DFT results

triclinic Mn1 Na2 O7 P2 (space group P-1), Mg substitutional on Na (Mg<sub>Na</sub>) (5-fold site), on 1 of 8 sublattice sites
functional: HSE03
calculated largest gap near E<sub>F</sub>: 3.728 eV
calculated electronic gap between occupied and empty levels: 0.535 eV
net μ<sub>spin</sub> per cell: 19 μB
largest atomic spin magnetic moment: 4.466 μB

monoclinic As1 Cs2 Te3 (space group P2<sub>1</sub>/c), neutral Cs vacancy (V<sub>Cs</sub>) (7-fold site), supercell of 24 atoms
functional: HSE
calculated largest gap near E<sub>F</sub>: 1.234 eV
calculated electronic gap between occupied and empty levels: 0.000 eV

Sc2CoSnO6 (space group R3), neutral O vacancy (site 2 of 2), 40-atom cell
functional: r²SCAN
calculated largest gap near E<sub>F</sub>: 1.065 eV
calculated electronic gap between occupied and empty levels: 1.065 eV

cinnabar-type HgTe, Mg substitutional on Hg (Mg<sub>Hg</sub>), on 1 of 12 sublattice sites
functional: rVV10
calculated largest gap near E<sub>F</sub>: 0.626 eV
calculated electronic gap between occupied and empty levels: 0.626 eV
observed: undoped HgTe (zincblende, F-43m): band gap = 0.0 eV (298 K, zero-gap, direct)

monoclinic Ag2 S3 Si1 (space group P2<sub>1</sub>/c), Pt substitutional on Ag (Pt<sub>Ag</sub>) (4-fold site), x_Pt = 12.5%
functional: DD-PBE0
calculated largest gap near E<sub>F</sub>: 1.516 eV
calculated electronic gap between occupied and empty levels: 1.516 eV
net μ<sub>spin</sub> per cell: 1 μB
largest atomic spin magnetic moment: 0.482 μB

Zr2TiSn2Se10 (space group P3m1), neutral Sn-on-Zr antisite (site 1 of 2), 45-atom cell
functional: HSE06+D3(BJ)
calculated largest gap near E<sub>F</sub>: 0.421 eV
calculated electronic gap between occupied and empty levels: 0.421 eV

trigonal B1 Ga1 P2 (space group P3m1), neutral B on the Ga site (B<sub>Ga</sub>) (site 1 of 2), supercell of 32 atoms
functional: r²SCAN
calculated largest gap near E<sub>F</sub>: 0.589 eV
calculated electronic gap between occupied and empty levels: 0.589 eV

trigonal In1 Sb5 Te9 (space group P3m1), neutral In on the Sb site (In<sub>Sb</sub>) (site 3 of 5), supercell of 45 atoms
functional: HSE
calculated largest gap near E<sub>F</sub>: 0.406 eV
calculated electronic gap between occupied and empty levels: 0.406 eV

reidite (ZrSiO4) (space group I41/a), Ir substituting for Si, 25% Ir
functional: DD-r2SCANH
remark: doubtful
calculated largest gap near E<sub>F</sub>: 2.546 eV
observed: undoped ZrSiO4 (I41/amd): band gap = 7.1 eV (estimate from synchrotron-excited luminescence spectra)

layered hexagonal MgMoN<sub>2</sub>
functional: TASK
calculated largest gap near E<sub>F</sub>: 0.897 eV
calculated electronic gap between occupied and empty levels: 0.897 eV

monoclinic Ba2 La1 Nb1 O6 (space group C2/m)
functional: revPBE0
calculated largest gap near E<sub>F</sub>: 5.370 eV
calculated electronic gap between occupied and empty levels: 5.370 eV

orthorhombic MgSiN<sub>2</sub> (space group Pna2<sub>1</sub>), Se substitutional on Si (Se<sub>Si</sub>), on 1 of 8 sublattice sites
functional: GGA-PBEsol
calculated largest gap near E<sub>F</sub>: 2.108 eV
calculated electronic gap between occupied and empty levels: 2.108 eV
observed: undoped MgSiN2 (wurtzite-type superstructure, orthorhombic, Pna21): band gap = 5.6 eV (powder, X-ray absorption and emission spectroscopy)

monoclinic F5 K1 N2 O2 S1 (space group P2<sub>1</sub>/m), H substitutional on O (H<sub>O</sub>) (2-fold site), on 1 of 8 sublattice sites
functional: LDA
remark: doubtful
calculated largest gap near E<sub>F</sub>: 1.720 eV

rhombohedral ordered AlP<sub>0.5</sub>As<sub>0.5</sub> (space group R3m), neutral As vacancy (V<sub>As</sub>) (site 4 of 4), supercell of 48 atoms
functional: TASK
calculated largest gap near E<sub>F</sub>: 0.886 eV
calculated electronic gap between occupied and empty levels: 0.000 eV

monoclinic Mg2 Se3 Te2 Zn3 (space group Cm)
functional: GW (G0W0 from r2SCAN)
calculated largest gap near E<sub>F</sub>: 2.652 eV
calculated electronic gap between occupied and empty levels: 2.652 eV

orthorhombic Ge1 Mg3 P4 Rb2 (space group C222)
functional: DD-RSH-CAM
calculated largest gap near E<sub>F</sub>: 1.937 eV
calculated electronic gap between occupied and empty levels: 1.937 eV